When magnesium aluminate spinel (No. 227) is calculated with revPBE+D3, the volume per atom is 9.5 Å³ per atom. Experimentally, it has a volume of 9.87 Å³/atom (diffraction). When monoclinic molybdenum sesquisulfide (No. 11) is calculated with PBE+D3, the volume per atom is 15.9 Å³ per atom. Experiment gives Mo2S3 (P21/m) a volume of 16.48 Å³/atom (diffraction).